formula  symmetry  system  expt.  method  remark  highest zone-center phonon frequency [cm-1]
MgV$_2$Te$_4$  C2/m  -  -  SevenNet-l3i5 (machine-learned potential)  without LO-TO splitting  226
SrMgIn2  Fm-3m  -  -  DFT (LDA)  without LO-TO splitting  154
delafossite CuInO2  R-3m  +1.5% uniaxial strain along [11-20], other dimensions held  unstrained CuInO2 (3-layer polytype, R-3m): highest zone-centre phonon = 678 cm⁻¹ (powder, Raman)  DFT-PBEsol  without LO-TO splitting  645
ordered AlAs$_{0.2}$Sb$_{0.8}$  R3m  +1.5% shear strain between [0001] and [11-20]  -  MACE-MPA-0 (machine-learned potential)  without LO-TO splitting  318
RbLiCdO$_2$  C2/m  +3% biaxial strain in the (001) plane, other dimensions held  -  DFT-PBEsol  without LO-TO splitting  468
AgNi2Ga  P4/mmm  -  -  DFT-PBEsol  without LO-TO splitting  257
TlSiS$_3$  P$\bar{3}$1m  +1% biaxial strain in the (0001) plane  -  rVV10  without LO-TO splitting  484
MnCo2Ge  Fm-3m  at 2.5 GPa  -  DFT-PBEsol  without LO-TO splitting  283
KYS$_2$  R$\bar{3}$m  +2% biaxial strain in the (11-20) plane  -  DFT-r2SCAN  without LO-TO splitting  268
LaO2  C2/m  -  -  DFT-HSE06  without LO-TO splitting  944
2H-molybdenum ditelluride  -  -1.5% uniaxial strain along [1-100], other dimensions held  unstrained MoTe2 (P63/mmc): highest zone-centre phonon = 290 cm⁻¹ (micro-Raman)  r2SCAN+rVV10  without LO-TO splitting  295
chalcostibite copper antimony disulfide  Pnma  +2.4% uniaxial strain along [100]  CuSbS2 (chalcostibite, Pnma): highest zone-centre phonon = 335 cm⁻¹ (film, Raman)  DFT-HSE06  without LO-TO splitting  346